Crystal	Symmetry	Case	Theory	Remark	Result	experiment
cubic InP	F-43m	-	DFT (PBEsol)	doubtful	average electronic part of the relative permittivity 12.30; mean long-wavelength refractive index 3.507	electronic permittivity = 9.6 (cubic), refractive index = 3.5 (bulk)
ordered AlP0.5As0.5	P3m1	P = 1 GPa	DFT-LDA	-	mean atomic volume 21 Å³ per atom	-
ordered Ga0.5Al0.5N	P3m1	-	DFT (PBE)	-	calculated band gap 2.6 eV	-
TaBi2SbO10	P4mm	-	DFT (PBE)	-	density of states within about 0.4 eV of the Fermi energy 0.236 states/eV per atom	-
hexagonal-diamond Ge	P63/mmc	-	DFT (PBEsol)	without LO-TO splitting	maximum zone-center phonon frequency (no LO-TO splitting) 289 cm^-1	highest zone-centre phonon = 299 cm⁻¹ (4-layer polytype, powder, Raman)
Pb3S2Se	P-3m1	-	DFT (PBEsol)	-	a 4.221 Å; length of lattice vector c 10.34 Å; density ρ 7.962 g/cm3; nearest-neighbor distance averaged over all atoms 2.971 Å	-
YF3	Pnma	+1.5% biaxial strain parallel to (001)	mBJ	-	calculated band gap 9.0 eV	-
K2MgGeO4	F-43m	-	MACE-MPA-0 (machine-learned potential)	-	formation energy per atom -2.0 eV atom⁻¹	-